Computed values

Cu$_4$Zn$_2$SiGeS$_8$ (Amm2, no. 38) by DFT-PBEsol → electron effective mass 0.18 m_e
Ru$_3$FeGa$_2$ (P4/mmm, no. 123), Ni on the Fe site (Ni$_{\mathrm{Fe}}$), 1 out of 4 by DFT-PBEsol → a-axis length 2.955 Å, lattice parameter c 8.922 Å, average distance from the dopant site to its 8 nearest neighbors 2.533 Å, atomic volume change ΔΩ/Ω$_0$ -0.256 %
perovskite Ti$_3$AlC by MACE-MPA-0 (machine-learned potential) → mean atomic volume 14.3 Å³/atom
Bi2PoSe2 (R3m), sheet, 1 layer by HSE06+D3(BJ) → theoretical E$_g$^dir 1.327 eV, hole effective mass (harmonic mean over directions) 0.416 m_e
Ca2AuZn4Si3 (P-4m2) by DFT (r2SCAN) → a-axis length 4.100 Å, lattice parameter c 10.76 Å
Al4HfZr2C6 (R-3m) by DFT (r2SCAN) (remark: doubtful) → density of states within about 0.4 eV of the Fermi energy 0.123 states/eV per atom
Ni2GeO4 (Fd-3m), Pb substituting for Ge, 1 in 4 by DFT (LDA) → theoretical ε(lowest unoccupied) − ε(highest occupied) 0.000 eV
Ni6In2N (Fm-3m), neutral In vacancy, 36-atom cell by mBEEF (remark: doubtful: the average over energy may be far from the value at the Fermi level itself, and can even change the other way) → density of states within about 0.4 eV of the Fermi energy 0.598 states/eV per atom
AlGeTe$_3$, neutral Ge vacancy (V$_{\mathrm{Ge}}$) in a sheet, calculated in a cell of 40 atoms by DFT-PBEsol (remark: doubtful: the moment doesn't fit the electron count, so bands are partly filled on this k-mesh) → total spin magnetic moment of the cell 0.859 Bohr magnetons, maximum local spin moment 0.051 Bohr magnetons
Co$_6$AlAgCu$_6$ (Pm, no. 6) by MACE-MPA-0 (machine-learned potential) → polycrystalline transverse sound velocity 2.579 km s⁻¹, θ$_D$ from the mean sound velocity 374.4 K
Ca$_2$AgZn$_4$Ge$_3$ (P$\bar{4}$m2, no. 115), neutral Ge vacancy (V$_{\mathrm{Ge}}$) (4-fold site), calculated in a cell of 30 atoms by DFT (LDA) (remark: doubtful: the cell's symmetry or starting geometry may have kept it from a lower structure) → density of states within about 0.4 eV of the Fermi energy 0.353 states/eV per atom
diphosphorus pentasulfide (C2/c, no. 15), Cl on the S site (Cl$_{\mathrm{S}}$) (site 2 of 3), 1 out of 40 by HSE06+D3 → theoretical maximum bandgap in the neighbourhood of the Fermi energy 1.459 eV, theoretical ε(lowest unoccupied) − ε(highest occupied) 1.459 eV, total spin magnetic moment of the cell 1 Bohr magnetons, maximum local spin moment 0.227 Bohr magnetons
B20 manganese silicide by N12 → magnetic moment per atom 0.44 μB per atom; vs experiment: saturation moment per atom = 0.2 μB (cubic B20, single crystal, SQUID magnetometry)
YRu3AlSn (P-6m2), Ga substituting for Al, 1 in 6 by DFT-PBEsol → density of states within about 0.4 eV of the Fermi energy 1.147 states/eV per atom
BaRuTeO$_6$ (P312, no. 149) by DFT-PBEsol → mean atomic volume 15.2 Å³/atom
Sc$_6$IrCo$_5$ (C2/m, no. 12) by BEEF-vdW (remark: doubtful) → maximum local spin moment 0.448 Bohr magnetons
Cs2Y2S3Te (P3m1), (11-20) surface, 8.3 Å film by hybrid DFT (HSE06) → theoretical E$_g$^dir 2.850 eV
AuAg4Al (Cmmm), (010) surface, 18.8 Å film by r2SCAN+SOC (remark: doubtful: the k-mesh, or the interpolation on it, may be too coarse) → workfunction 4.33 eV
HgZnTe2 (I-42d) by PET-OMat-S (machine-learned potential) → ΔE$_f$ -0.31 eV atom⁻¹
Pd$_5$Zn$_2$Si (Pbam, no. 55), Cu on the Zn site (Cu$_{\mathrm{Zn}}$), 1 out of 8 by MACE-MPA-0 (machine-learned potential) → energy of substitution 0.89 eV
CoGaSn (F$\bar{4}$3m, no. 216), Si on the Ga site (Si$_{\mathrm{Ga}}$), 1 out of 8 by DFT-PBEsol → density of states within about 0.4 eV of the Fermi energy 0.677 states/eV per atom
ZrSnTe$_4$ (Imma, no. 74), neutral Sn-on-Te antisite defect (Sn$_{\mathrm{Te}}$) (next to 1 Sn and 2 Zr), calculated in a cell of 24 atoms by r2SCAN+SOC → density of states within about 0.4 eV of the Fermi energy 0.370 states/eV per atom
Ba$_2$CaPd$_3$O$_6$ (Fmmm, no. 69), Sb on the Pd site (Sb$_{\mathrm{Pd}}$) (site 2 of 2), 1 out of 6 by DFT-PBEsol → total spin magnetic moment of the cell 1 Bohr magnetons, maximum local spin moment 0.583 Bohr magnetons
ScNbB3 (Cmcm) by DFT-PBEsol → density of states within about 0.2 eV of the Fermi energy 0.289 states/eV per atom, modulus of rigidity (Hill average) 211.6 GPa, Hill Young's modulus E$_H$ 488.2 GPa, Poisson's ratio (Voigt–Reuss–Hill average) 0.154, aggregate compressional wave velocity V$_P$ 9.709 km s⁻¹, polycrystalline transverse sound velocity 6.210 km s⁻¹